DFT results

Zr2MoPt [Fm-3m] by DFT-r2SCAN -> crystallographic density Dx 10.75 g/cm3, average nearest-neighbor distance 2.875 Å, a-axis length 6.639 Å, ⟨dNN⟩ (Zr site, 8-fold coordination) 2.875 Å
TaPdTe3S [P3m1] by DFT (LDA) (remark: doubtful: it includes the strain energy of another functional's geometry) -> formation energy -0.25 eV/atom
rock-salt InN [Fm-3m], -0.5% uniaxial strain along [111] by GFN1-xTB (tight binding) -> lowest optical phonon frequency at Γ (imaginary shown as negative) 256.7 cm^-1
La2FeAlO6 [I4/m], +3% biaxial strain in the (001) plane by DFT-r2SCAN (remark: not the ground state) -> lowest optical phonon frequency at Γ (imaginary shown as negative) -104.7 cm^-1
Cs2NaAsBr6 [Fm-3m] by DFT-HSE06 -> a-axis length 11.19 Å, crystallographic density Dx 3.995 g/cm3, average nearest-neighbor distance 2.939 Å, average distance d_avg from Br to the 2 nearest atoms 2.798 Å
AuCu6Zn [P4/mmm] by DFT-PBEsol -> volume 12.3 Å³ per atom
aluminium antimonide, +1% uniaxial strain along [110] by PBEsol+D3(BJ) (remark: without LO-TO splitting) -> maximum zone-center phonon frequency (no LO-TO splitting) 329 cm^-1 [measured: unstrained AlSb (F-43m): highest zone-centre phonon = 319 cm⁻¹ (infrared reststrahlen reflectivity)]
SrLaRh2N2 [P-4m2] by DFT-HSE06 -> volume 18.1 Å³ per atom
CoNiCuSn2 [P3m1], +2% biaxial strain in the (11-20) plane by DFT-r2SCAN -> volume 15.9 Å³ per atom
IrIn2 [C2/m], +4.5% biaxial strain in the (001) plane, other dimensions held by DFT-r2SCAN -> average nearest-neighbor distance 2.798 Å, minimum distance from In to its nearest neighbors 2.805 Å, maximum first-shell In–neighbour separation r_max 3.365 Å
TaW2C2 [Immm] by HSE12s+SOC -> calculated band gap 0.00 eV
PbGe2Si5 [Pmm2] by DFT-PBEsol -> lowest optical phonon frequency at Γ (imaginary shown as negative) 47.50 cm^-1
Fe3Ni5 [P2/m] by DFT-PBEsol -> net spin moment 1.36 μB/atom
LiCd2GaTe4 [I-42m], at 6 GPa by AM05 -> calculated band gap 1.54 eV
KCl3 [R-3m] by DFT-r2SCAN (remark: without LO-TO splitting) -> maximum zone-center phonon frequency (no LO-TO splitting) 274 cm^-1
BaSnSb2O8 [P-3m1] by SevenNet-0 (machine-learned potential) -> formation energy -1.58 eV/atom